[r2SCAN+rVV10] alpha-Hg [R-3m, #166], (12-32)-oriented surface: surface energy σ = 0.5 J m-2
[r2SCAN] tetragonal Ga8 Ir1 Lu2 [P4/mmm, #123], (113)-oriented surface: surface energy σ = 1.1 J m-2
[r2SCAN] CaRu2O6 [P-31m], (10-11) surface: surface energy σ = 0.9 J m-2
[the study of doping limits (r2SCAN, against HSE06's band edges)] trigonal Al2 Ga1 P3 [P3m1, #156]: p-type dopability limit above the valence band edge = -0.20 eV, n-type pinning energy below the CBM = -0.55 eV, higher of the two doping limits, each measured into the gap from its band edge = -0.20 eV
[r2SCAN+rVV10] trigonal Fe1 S6 Ta2 [P-31m, #162]: average volume per atom = 20 Å3/atom
[r2SCAN] orthorhombic Ca3 N3 V1 [Cmcm, #63]: bulk modulus B = 94 GPa
[r2SCAN+U] V3MoO6 [Ia-3], (111) surface, on: cation: E_ad of NH3 on a metal(loid) cation = -1.36 eV
[r2SCAN] orthorhombic Hf4 N6 U1 [Cmcm, #63], (001)-oriented surface: surface energy σ = 1.7 J m-2
[r2SCAN] Fe2Co5Ni5 [C2/m]: density = 8.92 g cm⁻³, energy above the convex hull of competing phases = 55 meV/atom, cohesive energy = 4.72 eV per atom, DOS at E_F = 0.65 per eV per atom
[r2SCAN] monoclinic B2 S4 Sr1 [P2_1/c, #14]: average volume per atom = 19 Å3/atom [experiment: volume 18.67 Å³/atom (diffraction)]
[LDA] orthorhombic Ba3 O1 [Cmme, #67]: modulus of elasticity in shear = 5 GPa, tensile modulus = 13 GPa
[r2SCAN] cubic O7 Pr2 Sn2 [Fd-3m, #227], (110)-oriented surface (remark: 4f levels left out): IP = 4.8 eV
[r2SCAN+rVV10] Mg(CH5N3)6(BH4)2 [R-3], (0001) surface: surface energy σ = 0.2 J m-2
[r2SCAN+rVV10, against HSE06's band edges] smithsonite (ZnCO3) [R-3c], interstitial H: deepest defect level measured from the nearest band edge = 2.66 eV, donor ionisation energy (E_C − E_D) = 2.66 eV, defect acceptor level above the valence band edge = 3.20 eV, formation energy of interstitial H⁺ with the Fermi level at the valence band maximum = -1.12 eV
[r2SCAN] orthorhombic Al2 Fe3 Y1 [Cmmm, #65]: enthalpy of formation = -0.2 eV per atom
[r2SCAN] tetragonal Be2 Ca1 Ge2 [P4/nmm, #129]: modulus of elasticity in shear = 60 GPa, tensile modulus = 144 GPa
[r2SCAN] orthorhombic Ca1 Sr1 Zn2 [Pmc2_1, #26], (011)-oriented surface: surface energy σ = 0.6 J m-2
[r2SCAN+rVV10] cubic Mg [P4_132, #213], (100)-oriented surface: surface energy σ = 0.8 J m-2 [experiment: Mg (P63/mmc): mean surface energy 0.79 J/m²]
[r2SCAN] triclinic Al3 Fe4 Si1 [P-1, #2], (100)-oriented surface: surface energy σ = 1.5 J m-2
[r2SCAN+rVV10] orthorhombic Hg12 Mg3 Ru1 S16 [Fmm2, #42], (210)-oriented surface (remark: perhaps lowered by a distortion): surface energy σ = 0.5 J m-2
[r2SCAN] trigonal B2 F2 O3 Sn1 [P31m, #157]: modulus of elasticity in shear = 52 GPa, tensile modulus = 122 GPa
[r2SCAN] tetragonal B2 Fe2 Rh1 [P4/mbm, #127]: enthalpy of formation = -0.2 eV per atom
[r2SCAN+rVV10] wurtsalt ZnZrN2: average volume per atom = 12 Å3/atom
[r2SCAN] cubic Ga1 In3 P4 [P-43m, #215]: enthalpy of formation = -0.4 eV per atom
[HSE06] TiSnO3 [I4/m]: calculated E_g^dir = 2.32 eV
[the study of adsorption in HSE06 (starting from r2SCAN's structures)] Cd2GeS4 [I-42m], (101) surface: H adsorption energy (HSE06) = 1.06 eV
[r2SCAN] tetragonal Ga8 Rh1 Sc2 [P4/mmm, #123], (101)-oriented surface: surface energy σ = 1.2 J m-2
[r2SCAN] tetragonal Hf2 Ni2 Sn1 [P4_2/mnm, #136]: average volume per atom = 17 Å3/atom
[HSE06] tetragonal Cd1 Ge1 Na2 S4 [I-4, #82]: average volume per atom = 25 Å3/atom
[r2SCAN] La5IrSe4 [I4/m], (100) surface: surface energy σ = 0.7 J m-2
[r2SCAN] Nb5Si3B [P63/mcm]: modulus of elasticity in shear = 136 GPa, tensile modulus = 337 GPa
[r2SCAN] monoclinic Ni1 O4 Te1 [P2_1/c, #14]: density = 6.33 g cm⁻³, energy above the convex hull of competing phases = -55 meV/atom, cohesive energy = 4.17 eV per atom